Calculated properties

Compound, Symmetry, Case, experiment, Functional, Remark, Enthalpy of formation [eV atom⁻¹]
TbCuC2, Amm2, -, -, MS-B86bl, doubtful: it includes the strain energy of another functional's geometry, -0.03
rhombohedral WV6, "R-3, No. 148", -, -, PET-OMAD-S (machine-learned potential), -, -0.02
Ga2AlP3, Cm, Cm order with 44% unlike pairs, -, MS2, doubtful: it includes the strain energy of another functional's geometry, -0.52
rhombohedral La3Se4, "R-3m, No. 166", -, La3Se4 (I-43d): formation enthalpy = -1340 kJ/mol (298 K), HSE, doubtful: it includes the strain energy of another functional's geometry, -2.13
tetragonal NiSc2In, "P4/mmm, No. 123", -, -, GGA-PBEsol, -, -0.51
tetragonal Ir4TaCa2Si3, "P-4m2, No. 115", -, -, r²SCAN, -, -0.90
Ge2Sn2TeSSe2, Cm, -, -, SevenNet-l3i5 (machine-learned potential), doubtful: it includes the strain energy of another functional's geometry, -0.26
hexagonal InCu6Pt, "P-6m2, No. 187", -, -, r²SCAN, -, -0.07